DFT results

elemental iron (Fe) (No. 225) by DFT-PBEsol (remark: doubtful) → volume 9.9 Å^3/atom [observed: volume = 11.58 Å³/atom (diffraction)]